## InAlSb₂ in P4̄m2, (001) in-plane biaxial strain of +1.6%
MS0 results
mean atomic volume: 32.7 A^3/atom

## As2SnSe5 in P1
rVV10 results
mean atomic volume: 30.8 A^3/atom

## Pd₂PtTe₆ in R3̄
PBEsol results
calculated E_gap: 0.00 eV

## Mg₂Zn₂SeTe₃ in Cm
PET-MAD-S 1.6 (machine-learned potential) results
E_f: -0.89 eV per atom

## YCo₄Ga in F4̄3m, uniaxial strain ∥ [001]: -3%, transverse dimensions constant
AM05 results
density of states within about 0.2 eV of the Fermi energy: 1.422 states/eV per atom
spin polarisation near the Fermi level: -61.06 %
maximum atom-resolved spin moment: 1.167 μ_B
observed: unstrained YCo4Ga (alloy, P6/mmm): ordered moment = 0.9 μB (for Co, 293 K, neutron powder diffraction)

## In₃Al₂P₅ in R3m
PBEsol results
remark: doubtful
ε∞ (isotropic average): 9.831
lattice thermal conductivity at 300 K, averaged over x, y and z: 25.57 W m⁻¹ K⁻¹
basal-plane (⊥ c) lattice thermal conductivity at T = 300 K: 30.83 W m⁻¹ K⁻¹
average κL at 300 K (isotopically pure): 25.64 W m⁻¹ K⁻¹
n_avg (long-wavelength limit, mean over directions): 3.135

## ScTiAg in P4/nmm
PBEsol results
density of states within about 0.2 eV of the Fermi energy: 1.031 states/eV per atom
Hill shear modulus: 38.54 GPa
Hill-averaged Young's modulus: 101.8 GPa
stiffness matrix element C11: 139.6 GPa
stiffness matrix element C12: 51.60 GPa
stiffness matrix element C13: 86.52 GPa

## MoPt₂Ag in P4/mmm
r2SCAN results
density of states within about 0.2 eV of the Fermi energy: 0.530 states/eV per atom
average vF: 5.445 10⁵ m/s

## Cd₆SSeTe₄ in P3m1
PBEsol results
remark: doubtful: the gap is so narrow that the bands may be inverted
directional harmonic mean hole mass ⟨1/mh*⟩⁻¹: 0.124 m_e

## ZrNbSi₂ in P2₁/m
r2SCAN results
λep: 0.449
electron mean free path at 300 K: 5.779 nm

## ReAlSn in I4mm
PBEsol results
Hill shear modulus: 125.0 GPa
Hill-averaged Young's modulus: 304.2 GPa
stiffness matrix element C11: 307.3 GPa
stiffness matrix element C12: 116.0 GPa
stiffness matrix element C13: 114.5 GPa

## WMoRuNi in Pmmm
PET-OMat-S (machine-learned potential) results
lowest optical phonon frequency at Γ (imaginary shown as negative): 118.5 cm-1

## SrMgS₂O₈ in P3̄m1
PBEsol results
E_f: -2.18 eV per atom

## cubic Laves phase TaCr₂
PET-OMat-S (machine-learned potential) results
lowest optical phonon frequency at Γ (imaginary shown as negative): 152.4 cm-1

## GeSi₃ in P2/m, -1.5% (010) biaxial strain, out-of-plane dimension fixed
r2SCAN results
remark: without LO-TO splitting
highest Γ-point phonon frequency: 521 cm-1
observed: Si0.75Ge0.25 (diamond-type random alloy, Fd-3m): highest zone-centre phonon = 502 cm⁻¹ (film, 300 K, Raman scattering)

## La₆MoO₁₂ in R3̄
r2SCAN results
directional harmonic mean hole mass ⟨1/mh*⟩⁻¹: 2.814 m_e

## BeSe in P4/nmm, -0.5% strain applied along the [100] axis
rVV10 results
calculated smallest valence-to-conduction band gap at the same k-point: 2.595 eV
observed: unstrained BeSe (zincblende, F-43m): smallest direct gap = 5.5 eV (direct gap at zone centre)

## ZrTi₂Se₆ in R3̄, (0001) in-plane biaxial strain of +1.5%
optB86b-vdW results
density of states within about 0.2 eV of the Fermi energy: 0.253 states/eV per atom

## Al₃GaC₂O₂ in Fmm2
r2SCAN results
lowest optical phonon frequency at Γ (imaginary shown as negative): 166.1 cm-1
ε∞ (isotropic average): 5.218
n_avg (long-wavelength limit, mean over directions): 2.284

## Cs3BrCl2 in Cmcm
r2SCAN results
mean atomic volume: 44.7 A^3/atom

## BaAu₂GaGe in I4̄m2
PBEsol results
ρλ perpendicular to the c-axis: 10.88 10⁻¹⁶ Ω m²
ρλ along the c-axis: 33.54 10⁻¹⁶ Ω m²
Voigt-Reuss-Hill Poisson ratio ν_VRH: 0.345
aggregate compressional wave velocity VP: 3.305 km s⁻¹
polycrystalline transverse sound velocity: 1.609 km s⁻¹
elastic Debye temperature θD: 190.8 K

## Sr₂SnO₂SeS in Cm
PET-OMAD-S (machine-learned potential) results
mean atomic volume: 20.4 A^3/atom

## Li₂BaMg₂Ga₂ in R3̄m
PET-OMAD-S (machine-learned potential) results
Hill shear modulus: 16.16 GPa
Hill-averaged Young's modulus: 40.87 GPa
stiffness matrix element C11: 54.46 GPa
stiffness matrix element C12: 19.76 GPa
stiffness matrix element C13: 13.36 GPa
stiffness matrix element C33: 59.03 GPa

## NaAlAsH in P63mc, at 12 GPa
r2SCAN results
ε(0): 8.4

## CsAu₃Te₂ in P3̄m1
r2SCAN results
remark: doubtful: it relaxed to a cell whose proportions differ from the given one's by over 8%
lowest optical phonon frequency at Γ (imaginary shown as negative): 18.57 cm-1

## BaZrSb₂O₈ in P3̄m1
r2SCAN results
E_f: -2.20 eV per atom

## AgZnSbO₄ in I4̄, constrained to the AgZnPO₄ lattice
HSE06 results
average nearest-neighbor distance ⟨dNN⟩: 1.926 angstrom
⟨d⟩ from the Sb site to its 4 NNs: 1.859 angstrom

## MoP in P6̄m2
SCAN+rVV10 results
density of states within about 0.4 eV of the Fermi energy: 0.376 states/eV per atom

## Pd2Tl3 in P-3m1, -2.4% biaxial strain in the (10-10) plane, other dimensions held
PBEsol results
remark: without LO-TO splitting
highest Γ-point phonon frequency: 179 cm-1

## MgSnF₆ in Fm3̄m
r2SCAN results
ε(0): 4.5

## CaAl2S4 in R-3m, +4.5% shear strain between [1-100] and [0001]
PBEsol+D3(BJ) results
lowest optical phonon frequency at Γ (imaginary shown as negative): 38.67 cm-1

## Be5Ti in P6/mmm, on the lattice of Be5Hf
PBEsol+SOC results
calculated E_gap: 0.00 eV